Simulation summary

Experiment gives undoped Pb4SnSe4Te (alloy, Fm-3m) a band gap of 0.14 eV (300 K, handbook value).
Q: What does HSE give for a neutral Se-on-Pb antisite (site 3 of 4) in Pb4SnSe4Te (Cm) (30-atom cell)?
A: The calculated maximum gap around the Fermi energy is 0.299 eV, the calculated electronic gap between occupied and empty levels is 0.284 eV, the total spin moment per cell is 2 μB and the maximum spin magnetic moment on a single atom is 0.635 μB.

Q: What does HSE give for an iridium substitutional on platinum (Ir_Pt) in cubic LiLaPtSn (F-43m, cubic) (1 of 8 replaced)?
A: The calculated maximum gap around the Fermi energy is 0.895 eV and the calculated electronic gap between occupied and empty levels is 0.000 eV.